## ZrGeO4 (space group Cmmm), at 1.5 GPa
rigid-ion Morse (force field) results
average volume per atom: 11.0 Å³ per atom
measured: ZrGeO4 (I41/a) at ambient pressure: volume 10.41 Å³/atom (diffraction)

## monoclinic AgCu2FeF7 (space group C2/c, monoclinic)
PBE+U results
average volume per atom: 13.4 Å³ per atom

## tetragonal PbAl2HfO6 (space group P4/mmm, tetragonal)
DFT (PBEsol) results
average volume per atom: 10.1 Å³ per atom

## cubic K2NaWF6 (space group Fm-3m, cubic)
PET-OMat-S (machine-learned potential) results
average volume per atom: 16.6 Å³ per atom

## tetragonal BaAg2Se2 (space group I4/mmm, tetragonal)
DFT (PBE) results
average volume per atom: 25.5 Å³ per atom

## hcp copper
GFN1-xTB (tight binding) results
average volume per atom: 14.0 Å³ per atom
measured: Cu (Fm-3m): volume 11.83 Å³/atom (diffraction)

## fcc palladium
MS2 results
average volume per atom: 14.6 Å³ per atom
measured: volume 14.71 Å³/atom (diffraction)

## orthorhombic HfZrTiO6 (space group Imm2, orthorhombic)
MACE-MPA-0 (machine-learned potential) results
average volume per atom: 10.6 Å³ per atom

## orthorhombic Te2SO9 (space group Cmmm, orthorhombic), under an applied pressure of 4 GPa
DFT (PBE) results
average volume per atom: 13.1 Å³ per atom

## rock-salt LaSe (space group Fm-3m), at 1.5 GPa
DFT (PBEsol) results
average volume per atom: 26.8 Å³ per atom
measured: LaSe (Fm-3m) at ambient pressure: volume 27.60 Å³/atom (diffraction)

## tetragonal RuNiCu (space group I4mm, tetragonal), under uniaxial strain of +1% in the [100] direction
PET-MAD-S 1.6 (machine-learned potential) results
average volume per atom: 11.9 Å³ per atom

## hexagonal AlB3As4 (space group P-6m2, hexagonal)
GFN1-xTB (tight binding) results
remark: doubtful: it relaxed to a cell whose proportions differ from the given one's by over 8%
average volume per atom: 18.4 Å³ per atom

## cubic BaSrRu2O6 (space group Fm-3m, cubic), ε_biax = -1.5% in the (111) plane
SevenNet-0 (machine-learned potential) results
average volume per atom: 12.8 Å³ per atom

## cubic Sr2MgReO6 (space group Fm-3m, cubic)
SevenNet-l3i5 (machine-learned potential) results
average volume per atom: 12.7 Å³ per atom
measured: Sr2MgReO6 (I4/mmm): volume 12.30 Å³/atom (diffraction)

## hexagonal Sc2TlP3 (space group P-6m2, hexagonal)
DFT (r2SCAN) results
average volume per atom: 20.6 Å³ per atom

## cubic tin ditelluride (space group Fd-3m, cubic)
MACE-MPA-0 (machine-learned potential) results
average volume per atom: 34.0 Å³ per atom

## monoclinic Li4CuCoO4 (space group P2/m, monoclinic)
MACE-MPA-0 (machine-learned potential) results
average volume per atom: 9.7 Å³ per atom

## hexagonal VNbCP (space group P-6m2, hexagonal), ε_biax = -2.4% in the (10-10) plane
DFT (PBE) results
average volume per atom: 12.1 Å³ per atom

## tetragonal cadmium diarsenide (space group I4_122, tetragonal), ε_biax = +1% in the (001) plane
DFT (PBEsol) results
average volume per atom: 24.8 Å³ per atom

## layered LiNiO2 (space group R-3m), -0.75% biaxial strain in the (0001) plane
PET-OMat-S (machine-learned potential) results
average volume per atom: 8.6 Å³ per atom

## cubic BaTiO3 (space group Pm-3m), +2% biaxial strain in the (111) plane
rigid-ion Morse (force field) results
average volume per atom: 13.2 Å³ per atom
measured: unstrained BaTiO3 (Pm-3m): volume 12.89 Å³/atom (diffraction)

## Sn2GeSi2 (space group Imm2), -1.2% uniaxial strain along [100]
GFN1-xTB (tight binding) results
average volume per atom: 26.3 Å³ per atom

## monoclinic ordered Ta0.5Nb0.5N (space group C2/m, monoclinic), under uniaxial strain of -1.6% in the [100] direction
CHGNet 0.3.0 (machine-learned potential) results
average volume per atom: 10.9 Å³ per atom

## In2AlGaAs4 (space group P3m1), at 1.5 GPa
MACE-MPA-0 (machine-learned potential) results
average volume per atom: 26.0 Å³ per atom